LaPdBi (P63/mmc) | HSE06 | calculated Eg^SOC 0.00 eV; vs lab value: LaPdBi (F-43m): band gap 0.05 eV (polycrystal, Arrhenius slope of high-temperature resistivity)
BiSb2As (R3m) | HSE06 | calculated Eg^SOC 0.00 eV
Ba2MgIn4Sn3 (P-4m2) | r2SCAN | calculated Eg^SOC 0.00 eV
V2Ni5Pt5 (C2/m) | r2SCAN | calculated Eg^SOC 0.00 eV